MACE-MPA-0 (a learned potential that was trained on PBE), at its own relaxed structure and not DFT's gives CsCl-type TiNi a volume of 13.7 Å³/atom. As measured, TiNi (P21/m) has a volume of 13.68 Å³/atom (diffraction).